Computed values

At the HSE06 level, tetragonal MnNa3O4 [I-42m] shows a theoretical band gap of 3.59 eV.
At the DSH level, β-FeSi2 shows a theoretical band gap of 1.55 eV. Experimentally, FeSi2 (Cmce) has a band gap of 0.87 eV (direct, optical absorption).
At the PBEsol level, orthorhombic Sc4TeY3 [Cmmm] shows a theoretical band gap of 0.00 eV.
According to HSE06+D3(BJ), monoclinic S2Se2SnZr [Cm] (remark: doubtful) has a theoretical band gap of 0.37 eV.
According to LDA, rhombohedral Li2ReS3 [R-3c] has a theoretical band gap of 0.00 eV.
At the SCAN0 level, triclinic Al3AuO6 [P-1] (2 GPa) shows a theoretical band gap of 4.63 eV.
According to HSE06, rhombohedral Al3In4Sb7 [R3m] ((0001) in-plane biaxial strain of +3%, no out-of-plane cell relaxation) has a theoretical band gap of 0.51 eV.
According to r2SCAN, CaWO4 [I41/a] (+3% biaxial strain in the (100) plane) has a theoretical band gap of 4.41 eV.
According to rMS-RPBEl, monoclinic Al4As6BIn [Cm] has a theoretical band gap of 0.47 eV.
According to DD-r2SCANH, hexagonal As2Ba3BiNa3 [P-62m] (1.5 GPa) has a theoretical band gap of 1.59 eV.
At the HSE06 level, tetragonal BaFGeSc [P4/nmm] shows a theoretical band gap of 1.40 eV.
According to rVV10, monoclinic Cl6MgMn2 [C2/m] (remark: not the ground state) has a theoretical band gap of 1.64 eV.
According to HSE06, HfAs2 [Pnma] has a theoretical band gap of 0.00 eV.
According to r2SCAN, Y2AgGe6 [Amm2] (on the lattice of Y2CuGe6) has a theoretical band gap of 0.00 eV.
According to HSE06, tetragonal CaCoNiSn2 [I-4m2] has a theoretical band gap of 0.00 eV.
According to PBEsol+SOC, face-centered cubic Ir has a theoretical band gap of 0.00 eV. Experimentally, it has a band gap of 0 eV (a metal, no gap).
At the M06-SX level, LiNaAl2Se4 [Fmm2] shows a theoretical band gap of 3.08 eV.
At the SCC-DFTB+LJ (tight binding) level, triclinic C44H34N2S6 [P-1] shows a theoretical band gap of 0.32 eV.
At the HSEsol level, tetragonal O3SnTi [I4/m] shows a theoretical band gap of 2.21 eV. Experimentally, O3SnTi (R-3) has a band gap of 1.82 eV (powder, diffuse reflectance).
At the vdW-DF level, orthorhombic CoNi3Si8 [Cmmm] shows a theoretical band gap of 0.00 eV.
According to HSE06, orthorhombic PtSe4Sn [Imma] has a theoretical band gap of 1.05 eV.
According to HSE06+D3, MgIn2S4 [R-3m] has a theoretical band gap of 2.15 eV.
At the SCAN+rVV10 level, Ir2Ni2Cu2AlGa5 [I4mm] (at 16 GPa) shows a theoretical band gap of 0.00 eV.
At the HSE06 level, monoclinic Ga2O7Si2 [C2/m] (under uniaxial strain of -1.2% in the [001] direction) shows a theoretical band gap of 5.69 eV.